compound & symmetry & method & remark & result & observed \\
\hline
tetragonal Ta$_{2}$NbO$_{3}$ & P4/mmm & r2SCAN meta-GGA & - & volume 12.4 Å³ per atom & - \\
triclinic Hg$_{3}$HfCl$_{6}$ & P$\bar{1}$ & HSE06+D3 & - & theoretical least direct gap 2.86 eV; density 6.29 g/cm³; energy above competing phases 13 meV/atom & - \\
orthorhombic Sr$_{4}$GaGe$_{3}$ & Pmm2 & r2SCAN, from the Fermi surface & - & mean plasma frequency 2.22 eV & - \\
LaPdGe & Imm2 & PBEsol, quasi-harmonic to first order & - & mean linear thermal expansion at 300 K by PBEsol 15.8 10⁻⁶/K; mean linear thermal expansion from 300 to 1000 K by PBEsol 15.9 10⁻⁶/K; mean Grüneisen parameter at 300 K by PBEsol 2.12; thermal pressure coefficient at 300 K by PBEsol 4.10 MPa/K & - \\
orthorhombic calcium magnesium silicide & Pnma & r2SCAN with independent particles and r2SCAN's gap, where absorption reaches 1 per μm & by direct transitions alone, 0.84 eV above the indirect gap & photon energy at which absorption reaches 1 per μm 0.99 eV & - \\
trigonal thallium tungstate & P$\bar{3}$m1 & a learned potential, harmonic, on a structure that the potential relaxed and DFT didn't & - & lowest optical phonon at Γ (negative if imaginary) by a learned potential -41 cm⁻¹; highest phonon at Γ without the LO shift by a learned potential 939 cm⁻¹; lowest phonon among the waves that double the cell (negative if imaginary) by a learned potential -38 cm⁻¹; top of the phonon spectrum by a learned potential 942 cm⁻¹ & - \\
rhombohedral Lu$_{2}$IrSiTe & R3m & r2SCAN meta-GGA & - & density 10.22 g/cm³; energy above competing phases 6 meV/atom; cohesive energy 5.81 eV/atom; states at Fermi level 0.37 per eV per atom & - \\
cubic silicon diphosphide & - & HSE06 hybrid DFT & - & volume 15.4 Å³ per atom & volume = 15.28 Å³/atom (diffraction) \\